Calculated properties

PbSc2Se4 (Pnma) by r2SCAN+rVV10 => enthalpy of formation -1.60 eV/atom
Sr2GaSnN3 (P21/c) by r2SCAN meta-GGA => enthalpy of formation -0.65 eV/atom
Y2Sc2ZrP3 (P21/c) by r2SCAN+rVV10 => mass per unit volume 4.69 g/cm³, energy relative to competing phases 61 meV/atom, cohesive energy 5.56 eV/atom, density of states at the Fermi energy 0.56 per eV per atom
Cu2MgMn3O8 (P4332) by r2SCAN+rVV10 => enthalpy of formation -1.93 eV/atom
Fe5B3 (I4/mcm) by r2SCAN meta-GGA => largest atomic magnetic moment 2.42 μ_B, μ_0M_s 1.88 T, absolute spin polarisation at the Fermi level 21 %, energy advantage of parallel spin alignment over the best alternative arrangement 102.8 meV per magnetic atom
Zn4SnO5 (Iba2) by r2SCAN+rVV10 => volume 13.4 A^3/atom
Gd3In5O12 (P31m) by r2SCAN meta-GGA (remark: the magnetic order is undecided) => net spin moment 0.35 μ_B/atom
iron diselenide (Pa-3) by r2SCAN meta-GGA => enthalpy of formation -0.27 eV/atom; vs experimental value: FeSe2 (Pnnm): formation enthalpy = -108.7 kJ/mol (powder, 298.15 K, assessed thermochemical data)
Ba2ScSbO6 (Fm-3m) by r2SCAN meta-GGA => bulk modulus B0 154 GPa
Ti2OSe2 (P63/m) by HSE06+D3 => volume 17.2 A^3/atom
rubidium polyphosphate (Cmcm), (110) surface by r2SCAN meta-GGA => surface energy γ 0.03 J m⁻²
Ni3PdSb3 (P63/mmc) by r2SCAN+rVV10 => mass per unit volume 9.20 g/cm³, energy relative to competing phases 242 meV/atom, cohesive energy 3.99 eV/atom, density of states at the Fermi energy 0.58 per eV per atom